rhombohedral Rb4CdCl6 in R-3c, rhombohedral, Na at the Rb position (8-fold site), substituted fraction x = 1/16 / r²SCAN / theoretical widest gap in the density of states around EF: 4.611 eV / theoretical E_LUMO − E_HOMO: 4.611 eV
rhombohedral sodium manganese trichloride (NaMnCl3) in R-3, rhombohedral / PBEsol / theoretical widest gap in the density of states around EF: 2.038 eV / theoretical E_LUMO − E_HOMO: 2.038 eV
triclinic GaPO2S2 in P1, triclinic, Te at the S position (site 1 of 2), substituted fraction x = 1/12 / PBEsol (remark: doubtful: the cell isn't fully relaxed) / theoretical widest gap in the density of states around EF: 2.507 eV / theoretical E_LUMO − E_HOMO: 2.507 eV
monoclinic Tl3BS3 in P21/m, monoclinic / LDA / theoretical widest gap in the density of states around EF: 0.957 eV / theoretical E_LUMO − E_HOMO: 0.957 eV
tetragonal FrMnSb in P4/nmm, tetragonal / HSE06 / theoretical widest gap in the density of states around EF: 1.306 eV / theoretical E_LUMO − E_HOMO: 1.306 eV / highest spin moment of any atom: 4.618 Bohr magnetons
In3AlAs4 in Amm2, Ga substituting for In (site 1 of 2), 1 in 12 / HSE06 / theoretical widest gap in the density of states around EF: 0.903 eV / theoretical E_LUMO − E_HOMO: 0.903 eV
orthorhombic In2PAs in Pmc21, orthorhombic / r²SCAN / theoretical widest gap in the density of states around EF: 0.585 eV / theoretical E_LUMO − E_HOMO: 0.585 eV
scheelite lanthanum niobate / vdW-DF2 / theoretical widest gap in the density of states around EF: 4.109 eV / theoretical E_LUMO − E_HOMO: 4.109 eV; vs measured: LaNbO4 (monoclinic fergusonite, C2/c): band gap = 4.35 eV (powder, UV-vis diffuse reflectance)
LiHAlPO5 in P-1 / HSE06 / theoretical widest gap in the density of states around EF: 7.931 eV / theoretical E_LUMO − E_HOMO: 7.931 eV
orthorhombic LaCuO3 in Ama2, orthorhombic / LC-ωPBE / theoretical widest gap in the density of states around EF: 7.601 eV / theoretical E_LUMO − E_HOMO: 7.601 eV
ZrSiO4 in I41/amd, C substituting for Si, 1 in 6 / B3PW91 / theoretical widest gap in the density of states around EF: 6.215 eV / theoretical E_LUMO − E_HOMO: 6.215 eV; vs measured: undoped ZrSiO4 (I41/amd): band gap = 7.1 eV (estimate from synchrotron-excited luminescence spectra)
thortveitite-type scandium disilicate / WC / theoretical widest gap in the density of states around EF: 4.322 eV / theoretical E_LUMO − E_HOMO: 4.322 eV
orthorhombic SnClI in Pnma, orthorhombic / HSE06 / theoretical widest gap in the density of states around EF: 3.149 eV / theoretical E_LUMO − E_HOMO: 3.149 eV
rhombohedral Na2ScAgF6 in R3, rhombohedral / GW (G0W0@HSE06) / theoretical widest gap in the density of states around EF: 7.411 eV / theoretical E_LUMO − E_HOMO: 7.411 eV
hexagonal Rb2KAs in P63/mmc, hexagonal, neutral H interstitial, supercell of 32 atoms / HSE06 / theoretical widest gap in the density of states around EF: 0.764 eV / theoretical E_LUMO − E_HOMO: 0.000 eV
In5Ga3N8 in Pm, neutral Ga-on-In antisite (site 3 of 5), 32-atom cell / PBEsol / theoretical widest gap in the density of states around EF: 0.209 eV / theoretical E_LUMO − E_HOMO: 0.209 eV